Simulation summary

Sc2YAl2N5 (space group R3m) / DFT (PBEsol) / wavenumber of the lowest-lying optical phonon at the Brillouin zone centre (negative if imaginary) 112.6 cm-1 / Tr(κL)/3 at 300 K 7.694 W/mK / κL perpendicular to c at 300 K 8.296 W/mK / lattice thermal conductivity κL along c at 300 K 6.490 W/mK / isotropic average of the lattice thermal conductivity tensor at 300 K in the absence of isotopic disorder 7.695 W/mK
NbAu4 (space group I4/m), ε_[001] = -2.4%, uniaxial / HSEsol / V/N 16.7 Å3/atom
Bi3GaSe6 (space group R3m) / r2SCAN+D3(BJ) / mh* (harmonic average over directions) 0.474 mₑ
LiInSSe (space group I212121), +3% uniaxial strain along [100], other dimensions held / DFT (r2SCAN) / wavenumber of the lowest-lying optical phonon at the Brillouin zone centre (negative if imaginary) 78.83 cm-1 / mean high-frequency relative permittivity 4.941 / long-wavelength refractive index n∞ averaged over polarisation directions 2.223
Mg3ZnO4 (space group Cmmm), +2.4% (001) biaxial strain / DFT (r2SCAN) / V/N 9.7 Å3/atom
V4AuSiC2 (space group P-6m2) / DFT (PBEsol) / resistivity ρ at 300 K 32.4 uOhm cm
Mg2HfRh4In (space group P4/mmm) / PET-OMat-S (machine-learned potential) / B0 144 GPa
B19 TiPt (space group Pmma), ε_[001] = +1.5%, uniaxial / PET-OMat-S (machine-learned potential) / wavenumber of the lowest-lying optical phonon at the Brillouin zone centre (negative if imaginary) 61.27 cm-1
CsKS (space group P42/mmc) / mBJ / electron effective mass m* 0.50 mₑ
monoclinic wolframite scandium niobate / DFT (r2SCAN) / V/N 11.6 Å3/atom
LaPtSi (space group I41md) / DFT (r2SCAN) (remark: without LO-TO splitting) / ω_max(Γ) 321 cm-1
cubic rubidium hexafluorogermanate / DFT (r2SCAN) (remark: doubtful) / calculated density 3.877 g/cm^3
Sr4TeS3 (space group Pm-3m) / hybrid DFT (HSE06) (remark: doubtful: it includes the strain energy of another functional's geometry) / excess enthalpy over a mechanical mixture of Fm-3m SrS and Fm-3m SrTe 86.54 meV atom⁻¹
Cs4H4TeSSe2 (space group Cm) / hybrid DFT (HSE06) / calculated band gap 3.59 eV
WTiN (space group C2/m) / SevenNet-0 (machine-learned potential) / wavenumber of the lowest-lying optical phonon at the Brillouin zone centre (negative if imaginary) 113.6 cm-1
tungsten phosphide (space group P-6m2) / DFT (LDA) / N(E) within ~0.4 eV of EF 0.381 states/eV per atom
HfSnSe2Te2 (space group Pm) / r2SCAN+D3(BJ) / N(E) within ~0.2 eV of EF 0.212 states/eV per atom
Zn2GeO4 (space group I-42d), at 9 GPa / r2SCAN+D3(BJ)-ATM / low-frequency dielectric constant 11.9; vs measured: Zn2GeO4 (R-3) at ambient pressure: static permittivity = 7.02 (polycrystal, infrared dispersion analysis)
In3GaAl2P6 (space group Pmm2) / DFT (PBEsol) (remark: without LO-TO splitting) / ω_max(Γ) 418 cm-1
RbKSe6At2 (space group R3) / DFT (PBEsol) (remark: doubtful) / mh* (harmonic average over directions) 0.789 mₑ
Ba2Br5 (space group Ibam) / optB88-vdW / N(E) within ~0.4 eV of EF 0.227 states/eV per atom
TaIrSi (space group F-43m), -1.5% (001) biaxial strain / BLYP / V/N 18.0 Å3/atom; vs measured: unstrained TaIrSi (Pnma): volume = 14.64 Å³/atom (diffraction)
distrontium germanide (space group Fm-3m) / AM05 / mh* (harmonic average over directions) 0.547 mₑ / polycrystalline shear modulus in the Voigt-Reuss-Hill approximation 16.19 GPa / modulus of elasticity (Hill average) 41.02 GPa / single-crystal elastic constant C11 66.80 GPa / single-crystal elastic constant C12 10.63 GPa
Mn3FeNi2Ge2 (space group Fmmm) / DFT (r2SCAN) / magnetic moment per atom 1.50 μ_B/atom
TiRh3 (space group R-3m) / DFT (LDA) / N(E) within ~0.4 eV of EF 0.915 states/eV per atom
PdIrGe (space group P6_3mc) / r2SCAN+D3(BJ)-ATM / N(E) within ~0.2 eV of EF 0.391 states/eV per atom
CaAu2Ga3 (space group P6/mmm) / HSE12+SOC / N(E) within ~0.2 eV of EF 0.235 states/eV per atom
NaMgAgF6 (space group P312), in the unit cell of NaMgCuF6 / TASK (remark: doubtful: a missing or small moment may come from starting with too little spin, or none) / N(E) within ~0.2 eV of EF 1.164 states/eV per atom
Pt2NiIn (space group P4/mmm) / PET-OMat-S (machine-learned potential) / enthalpy of formation -0.30 eV/atom
Al5Ga3O12 (space group P1) / hybrid DFT (HSE06) (remark: doubtful: the cell isn't fully relaxed) / excess enthalpy over a mechanical mixture of Pbcn Ga2O3 and Pbcn Al2O3 2.679 meV atom⁻¹
CuCdAlSe3 (space group Cm) / DFT (r2SCAN) / calculated density 5.112 g/cm^3 / mean nearest-neighbour (NN) spacing 2.429 Å / a 13.47 Å / length of lattice vector b 4.041 Å / length of lattice vector c 5.813 Å / angle β between the conventional lattice vectors a and c 115.4 degrees
CrCu2ScN (space group P4/mmm) / DFT (r2SCAN) / N(E) within ~0.4 eV of EF 0.580 states/eV per atom / near-EF spin polarization 11.74 %